{"formula": "GdMgPt", "sg": "P-62m", "xc": "r²SCAN", "shear modulus [GPa]": 29, "Young's modulus [GPa]": 77}
{"formula": "tetragonal SnGa7Ba2", "sg": "P-4m2, no. 115", "xc": "r2SCAN+rVV10", "shear modulus [GPa]": 34, "Young's modulus [GPa]": 84}
{"formula": "tetragonal BiIn2La", "sg": "P4/mmm, no. 123", "xc": "r²SCAN", "shear modulus [GPa]": 22, "Young's modulus [GPa]": 59}
{"formula": "orthorhombic Zn3Y2", "sg": "Cmcm, no. 63", "xc": "r²SCAN", "shear modulus [GPa]": 39, "Young's modulus [GPa]": 97}
{"formula": "orthorhombic Pt4Ba3As4", "sg": "Immm, no. 71", "xc": "r²SCAN", "shear modulus [GPa]": 37, "Young's modulus [GPa]": 96}
{"formula": "orthorhombic Ti6HgN4", "sg": "Cmcm, no. 63", "xc": "r2SCAN+rVV10", "shear modulus [GPa]": 122, "Young's modulus [GPa]": 309}
{"formula": "monoclinic PtRh3La6", "sg": "P21/m, no. 11", "xc": "r²SCAN", "shear modulus [GPa]": 13, "Young's modulus [GPa]": 36}
{"formula": "Sr2Pt4SiAs2", "sg": "I-4m2", "xc": "r²SCAN", "shear modulus [GPa]": 24, "Young's modulus [GPa]": 66}
{"formula": "orthorhombic InSm3S6", "sg": "Cmc21, no. 36", "xc": "r²SCAN", "shear modulus [GPa]": 30, "Young's modulus [GPa]": 77}
{"formula": "trigonal TiScO", "sg": "P3m1, no. 156", "xc": "r²SCAN", "shear modulus [GPa]": 86, "Young's modulus [GPa]": 214}
{"formula": "Ba2HfO4", "sg": "I4/mmm", "xc": "r²SCAN", "shear modulus [GPa]": 62, "Young's modulus [GPa]": 159}
{"formula": "Ta7Mo", "sg": "Cmmm", "xc": "r²SCAN", "shear modulus [GPa]": 64, "Young's modulus [GPa]": 174}
{"formula": "cubic HgMoTi2", "sg": "Fm-3m, no. 225", "xc": "r²SCAN", "shear modulus [GPa]": 52, "Young's modulus [GPa]": 140}
{"formula": "triclinic Cr8Mg3SbF48", "sg": "P-1, no. 2", "xc": "r2SCAN+U+rVV10", "shear modulus [GPa]": 17, "Young's modulus [GPa]": 41}
{"formula": "trigonal Ge2Te3", "sg": "P-31m, no. 162", "xc": "r2SCAN+rVV10", "shear modulus [GPa]": 14, "Young's modulus [GPa]": 36}
{"formula": "LiPdSb", "sg": "P63/mmc", "xc": "r²SCAN", "shear modulus [GPa]": 19, "Young's modulus [GPa]": 53}
{"formula": "orthorhombic Mn6Mo5Si8", "sg": "Pnma, no. 62", "xc": "r²SCAN", "shear modulus [GPa]": 112, "Young's modulus [GPa]": 276}
{"formula": "μ-Co7Mo6", "xc": "GGA-PBEsol", "shear modulus [GPa]": 142, "Young's modulus [GPa]": 367}
{"formula": "hexagonal CrScC2", "sg": "P63/mmc, no. 194", "xc": "r²SCAN", "shear modulus [GPa]": 140, "Young's modulus [GPa]": 337}
{"formula": "cubic YLi3N2", "sg": "Ia-3, no. 206", "xc": "r²SCAN", "shear modulus [GPa]": 47, "Young's modulus [GPa]": 120}
{"formula": "orthorhombic Pt2CoCaSi2", "sg": "Cmmm, no. 65", "xc": "r²SCAN", "shear modulus [GPa]": 93, "Young's modulus [GPa]": 237}
{"formula": "triclinic Ta8Ti7LaC16", "sg": "P-1, no. 2", "xc": "r²SCAN", "shear modulus [GPa]": 187, "Young's modulus [GPa]": 456}
{"formula": "orthorhombic CrHf24Ge15", "sg": "Imm2, no. 44", "xc": "r²SCAN", "shear modulus [GPa]": 90, "Young's modulus [GPa]": 222}
{"formula": "orthorhombic Li2NaBO3", "sg": "Pmmn, no. 59", "xc": "r²SCAN", "shear modulus [GPa]": 28, "Young's modulus [GPa]": 71}
{"formula": "orthorhombic Sm2BaTe4", "sg": "Pnma, no. 62", "xc": "r2SCAN+rVV10", "shear modulus [GPa]": 20, "Young's modulus [GPa]": 52}
{"formula": "rhombohedral TaLiTeO6", "sg": "R3, no. 146", "xc": "r2SCAN+rVV10", "shear modulus [GPa]": 110, "Young's modulus [GPa]": 256}
{"formula": "tetragonal Co5Fe", "sg": "P4/mmm, no. 123", "xc": "r²SCAN", "shear modulus [GPa]": 108, "Young's modulus [GPa]": 276}
{"formula": "Sr2Al2SiO7", "sg": "Cmm2", "xc": "r²SCAN", "shear modulus [GPa]": 55, "Young's modulus [GPa]": 140}
{"formula": "inverse spinel magnesium ferrite", "sg": "Imma, no. 74", "experiment": "MgFe2O4 (alloy, Fd-3m): shear modulus = 80.1 GPa (ultrasonics at 300 MPa)", "xc": "r2SCAN+U", "shear modulus [GPa]": 83, "Young's modulus [GPa]": 217}
{"formula": "Sc4SnTe3", "sg": "I4/mmm", "xc": "r2SCAN+rVV10", "shear modulus [GPa]": 40, "Young's modulus [GPa]": 100}
{"formula": "monoclinic PtLu2Si2", "sg": "C2/m, no. 12", "xc": "r²SCAN", "shear modulus [GPa]": 66, "Young's modulus [GPa]": 168}
{"formula": "trigonal HfMn2S6", "sg": "P-3m1, no. 164", "xc": "r2SCAN+rVV10", "shear modulus [GPa]": 27, "Young's modulus [GPa]": 66}